First-principles data

* cubic AlCo$_2$Si (space group Fm$\bar{3}$m), without spin polarization: hybrid DFT (HSE06) calculated electronic band gap 0.00 eV
* Ti4FeAl5 (space group P4/mmm): OFR2 calculated electronic band gap 0.00 eV
* Pd2AuAgSn4 (space group P-3m1): vdW-DF3-opt2 calculated electronic band gap 0.00 eV
* trigonal BiPbTe$_3$ (space group P$\bar{3}$1m): HSE06+D3(BJ) calculated electronic band gap 0.00 eV
* trigonal MnTiTe$_4$ (space group P$\bar{3}$m1), +3% equibiaxial strain in (0001): LDA (VWN) calculated electronic band gap 0.00 eV
* WMoSe4 (space group P-6m2), P-6m2 order with 50% unlike pairs: HSE06+D3 calculated electronic band gap 1.50 eV [lab value: Mo0.5W0.5Se2 (monolayer, P63/mmc): optical gap = 1.57 eV (monolayer, 300 K, photoluminescence)]
* monoclinic Hf$_4$Se$_2$TeS$_5$ (space group Cm): hybrid DFT (HSE06) calculated electronic band gap 1.08 eV
* C2H4O2SSe (space group Pc), -1% uniaxial strain along [010]: HSE06+D3 calculated electronic band gap 4.42 eV
* orthorhombic Hg$_2$CdTe$_3$ (space group Cmc2$_1$): hybrid DFT (HSE06) calculated electronic band gap 0.48 eV
* cubic lithium hexahydridoplatinate(IV) (Li$_2$PtH$_6$) (space group Fm$\bar{3}$m), uniaxial strain ε = +2% along [110]: DD-RSH-CAM calculated electronic band gap 4.61 eV
* monoclinic Zn$_4$Cu$_2$La$_3$ (space group C2/m), under +1.2% shear between [100] and [010]: DFT (PBEsol) calculated electronic band gap 0.00 eV
* orthorhombic HgZn$_2$Co$_3$Zr$_3$ (space group Amm2), Amm2 ordered phase, 33% dissimilar pairs: DFT (PBEsol) calculated electronic band gap 0.00 eV